Cs4SnBr6 in R-3c; r2SCAN+rVV10; calculated minimum direct energy gap: 3.58 eV
NiCoO3 in #146; hybrid DFT (HSE06); calculated minimum direct energy gap: 1.29 eV
ZnSc2S4 thiospinel; hybrid DFT (HSE06); calculated minimum direct energy gap: 1.53 eV; vs measured: band gap 2.07 eV (powder, diffuse reflectance)
PbMg2O4 in Imma; DFT (r2SCAN); calculated minimum direct energy gap: 1.71 eV
cesium telluride in #136; DFT (PBE); calculated minimum direct energy gap: 1.26 eV; vs measured: Cs2Te (Pnma): band gap 3.3 eV
Pt4Se3S in P-42m; hybrid DFT (HSE06); calculated minimum direct energy gap: 1.37 eV
Li3Mn2FeO6 in #12; r2SCAN+U+rVV10; calculated minimum direct energy gap: 0.92 eV
Cs7Ni2Cl11 in #12; r2SCAN+U; calculated minimum direct energy gap: 2.82 eV
Cs2NaSbBr6 in #225; DFT (r2SCAN); calculated minimum direct energy gap: 2.99 eV
SnAsPS in #31; r2SCAN+rVV10; calculated minimum direct energy gap: 0.62 eV
PbSb2Te4 in #166; hybrid DFT (HSE06); calculated minimum direct energy gap: 0.81 eV
LiCuMnTeO6 in #1; r2SCAN+U; calculated minimum direct energy gap: 0.90 eV
K2CuAuCl6 in #139; hybrid DFT (HSE06); calculated minimum direct energy gap: 0.62 eV
Ba3ThSe7 in #44; hybrid DFT (HSE06); calculated minimum direct energy gap: 1.86 eV
SrBiO2I in #107; hybrid DFT (HSE06); calculated minimum direct energy gap: 3.30 eV
TlGa2TeCl5 in P-1; HSEsol; calculated minimum direct energy gap: 3.97 eV; calculated band gap including spin-orbit coupling: 3.73 eV; mass density: 3.58 g cm⁻³; ΔE vs. competing phases: 18 meV atom⁻¹
Cs4Bi2CdCl12 in R-3m; hybrid DFT (HSE06); calculated minimum direct energy gap: 3.86 eV; vs measured: optical gap 3.33 eV (powder, diffuse reflectance)
Cs2LaTe2Cl in #164; hybrid DFT (HSE06); calculated minimum direct energy gap: 2.99 eV
bismuth selenide in #164; HSE06+D3; calculated minimum direct energy gap: 0.77 eV; mass density: 7.79 g cm⁻³; vs measured: Bi2Se3 (rhombohedral alpha, R-3m): band gap 0.35 eV; Bi2Se3 (tetradymite, R-3m): density 7.51 g/cm³
Ca2SiB2O7 in #4; hybrid DFT (HSE06); calculated minimum direct energy gap: 7.64 eV; mass density: 3.31 g cm⁻³; ΔE vs. competing phases: 44 meV atom⁻¹
bismuth oxide in #62; hybrid DFT (HSE06); calculated minimum direct energy gap: 2.85 eV; vs measured: Bi2O3 (β, tetragonal, P-421c): band gap 2.58 eV
α-hafnium nitride iodide; hybrid DFT (HSE06); calculated minimum direct energy gap: 2.62 eV
B1 silver chloride; hybrid DFT (HSE06); calculated minimum direct energy gap: 4.43 eV; mass density: 5.40 g cm⁻³; vs measured: smallest direct gap 5.15 eV (single crystal, direct transition at zone centre), density 5.59 g/cm³ (rock salt)
calcite-type chromium borate; r2SCAN+U; calculated minimum direct energy gap: 2.77 eV